| Compound | Symmetry | Case | Method | Remark | Result | experiment |
|---|---|---|---|---|---|---|
| rhombohedral Mg3Cu3In | R-3m | on the lattice of Mg3Rh3In | r²SCAN | doubtful | DOS within ~0.2 eV of E_F 0.302 states/eV per atom | - |
| hexagonal Mn3Co | P63/mmc | - | HSE06 | doubtful: a missing or small moment may come from starting with too little spin, or none | lowest Γ-point phonon frequency excluding acoustic modes (imaginary reported as negative) -340.2 cm^-1 | - |
| orthorhombic GaAl2PBi2 | Imm2 | - | LDA | - | average volume per atom 26.8 Å³ per atom | - |
| rhombohedral In3Al2P2Sb3 | R3m | - | GAM | - | theoretical band gap E_g 0.00 eV | - |
| hexagonal RbAlSi | P-6m2 | - | WC | - | average volume per atom 29.7 Å³ per atom | - |
| tetragonal BaBe2P2 | I4/mmm | - | LDA | doubtful: the gap is so narrow that the bands may be crossed or inverted | theoretical band gap E_g 0.11 eV | - |
| tetragonal Co2HfGa | P4/mmm | -1.5% biaxial strain in the (001) plane | PBEsol | - | DOS within ~0.2 eV of E_F 0.589 states/eV per atom; average Fermi velocity 3.251 10⁵ m/s; E_strained − E_unstrained 2.998 meV atom⁻¹; average in-plane stress (σ_xx + σ_yy)/2 (tensile > 0) -2.794 GPa | - |
| hexagonal Mo2CP | P63/mmc | - | PBEsol | - | B_0 218 GPa | - |
| rhombohedral CaMgTe2 | R-3m | - | r²SCAN | without LO-TO splitting | maximum zone-center phonon frequency (no LO-TO splitting) 247 cm^-1 | - |
| GaAl2P2As | I-4m2 | +4.5% biaxial strain in the (001) plane | PBEsol+D3(BJ) | - | theoretical smallest valence-to-conduction band gap at the same k-point 0.918 eV | - |
| rhombohedral scandium sesquitelluride | R-3c | - | AM05 | - | heat of formation -1.19 eV atom⁻¹ | - |
| orthorhombic CuIr3 | Cmmm | - | BEEF-vdW | - | DOS within ~0.2 eV of E_F 1.645 states/eV per atom; average Fermi velocity 3.001 10⁵ m/s | - |
| tetragonal Ca2AgAu3In2 | P-4m2 | - | PBEsol | - | heat of formation -0.53 eV atom⁻¹ | - |
| trigonal HfMo3Se2Te6 | P3m1 | - | rVV10 | - | C33 49.46 GPa; C44 11.41 GPa; ν_VRH 0.286 | - |
| monoclinic TlCdFCl2 | P21/m | - | rVV10 | - | average distance from the Cl site to its first coordination shell 2.691 Å | - |
| trigonal elemental sulfur | P3221 | +0.75% uniaxial strain along [0001] | rVV10 | doubtful: it relaxed to a cell whose proportions differ from the given one's by over 8% | average volume per atom 24.0 Å³ per atom | unstrained S (Fddd): volume = 25.78 Å³/atom (diffraction) |
| SrCoO6Cl | P312 | - | mTASK | - | electron effective mass m* 1.87 m0 | - |
| trigonal Nb2W2CN3 | P3m1 | - | r²SCAN+SOC | - | DOS within ~0.2 eV of E_F 0.258 states/eV per atom | - |
| trigonal Ga3Al3P2Sb4 | P3m1 | - | PBEsol | - | average volume per atom 25.9 Å³ per atom | - |
| tetragonal La2AsTe | P4/mmm | - | r²SCAN+D3(BJ) | - | heat of formation -1.84 eV atom⁻¹ | - |
| Ag2Te2Se | C2/m | +1.2% shear strain between [100] and [010] | r²SCAN | - | lowest Γ-point phonon frequency excluding acoustic modes (imaginary reported as negative) 42.21 cm^-1 | - |
| monoclinic In3Te2 | C2/m | - | r²SCAN | - | unit cell dimension a 7.596 Å; b-axis lattice constant 4.368 Å; c-axis length 9.673 Å; density ρ 6.431 g/cm3; mean nearest-neighbour distance 3.081 Å; average distance d_avg from In to the 6 nearest atoms 3.154 Å | - |
| awaruite (Ni3Fe) | - | - | HISS | - | average volume per atom 11.2 Å³ per atom | volume = 11.14 Å³/atom (diffraction) |
| tetragonal Sc2N | I41/amd | - | r²SCAN | - | DOS within ~0.2 eV of E_F 0.936 states/eV per atom | - |